C6H16Br2GeP2 (C2/c): theory against experiment

Volume: calculated: r²SCAN+rVV10 11.11 Å³/atom | expt.: 11.41 Å³/atom (120 K, diffraction)